{"compound": "tetragonal BaFe2As2", "space_group": "I4/mmm", "system": "-1.2% biaxial strain in the (001) plane", "experiment": "unstrained BaFe2As2 (I4/mmm): a = 3.963, c = 13.022 Å (powder XRD)", "method": "PBEsol", "lattice constant a [Å]": 3.871, "lattice constant c [Å]": 12.62, "density [g/cm³]": 7.004, "mean distance to the nearest neighbour [Å]": 2.505, "shortest distance from As to its first shell of neighbours [Å]": 2.296, "longest distance from As to its first shell of neighbours [Å]": 2.296}